Simulation summary

| crystal | space group | case | functional | result | experiment |
|---|---|---|---|---|---|
| TiMoS₃Se | P3m1, trigonal | biaxially strained by +0.75% in the (0001) plane | rev-vdW-DF2 | lattice constant a 3.298 Å; lattice constant c 24.52 Å; density 4.587 g/cm³; mean distance to the nearest neighbour 2.447 Å; shortest distance from Mo to its first shell of neighbours 2.427 Å; longest distance from Mo to its first shell of neighbours 2.548 Å | - |
| GaB5N4P2 | Amm2 | at 1.5 GPa | PBE+D3(BJ) | lattice constant a 6.458 Å; lattice constant b 2.818 Å; lattice constant c 15.13 Å; density 2.916 g/cm³; mean distance to the nearest neighbour 1.558 Å; shortest distance from N to its first shell of neighbours 1.382 Å | - |
| PbSi3C4 | P3m1 | - | GGA-PBE | lattice constant a 3.245 Å; lattice constant c 10.81 Å; density 5.717 g/cm³; mean distance to the nearest neighbour 1.924 Å; shortest distance from Pb to its first shell of neighbours 2.149 Å; longest distance from Pb to its first shell of neighbours 2.320 Å | - |
| TaMoSe₄ | P-6m2, hexagonal | biaxially strained by +1% in the (0001) plane | PBE+D3(BJ) | lattice constant a 3.396 Å; lattice constant c 12.36 Å; density 7.976 g/cm³; mean distance to the nearest neighbour 2.567 Å; shortest distance from Ta to its first shell of neighbours 2.587 Å; longest distance from Ta to its first shell of neighbours 2.587 Å | - |
| Si3Ge2Sn | P3m1 | -0.5% biaxial strain in the (0001) plane | r²SCAN | lattice constant a 4.012 Å; lattice constant c 9.909 Å; density 4.187 g/cm³; mean distance to the nearest neighbour 2.407 Å; shortest distance from Si to its first shell of neighbours 2.337 Å; longest distance from Si to its first shell of neighbours 2.517 Å | - |
| BiIn3O6 | R3 | +2% biaxial strain in the (0001) plane | GGA-PBEsol | lattice constant a 5.756 Å; lattice constant c 14.37 Å; density 7.848 g/cm³; mean distance to the nearest neighbour 2.178 Å; shortest distance from In to its first shell of neighbours 2.134 Å; longest distance from In to its first shell of neighbours 2.289 Å | - |
| La3NbO7 | Cmcm | - | r²SCAN | lattice constant a 11.18 Å; lattice constant b 7.556 Å; lattice constant c 7.777 Å; density 6.283 g/cm³; mean distance to the nearest neighbour 2.159 Å; shortest distance from Nb to its first shell of neighbours 1.992 Å | a = 11.167, b = 7.629, c = 7.753 Å (diffraction, on the paper's own axes) |
| Zr₂TaNbN₄ | P-6m2, hexagonal | biaxially strained by +1.5% in the (11-20) plane | GGA-PBE | lattice constant a 3.096 Å; lattice constant c 11.32 Å; density 9.164 g/cm³; mean distance to the nearest neighbour 2.242 Å; shortest distance from Nb to its first shell of neighbours 2.224 Å; longest distance from Nb to its first shell of neighbours 2.248 Å | - |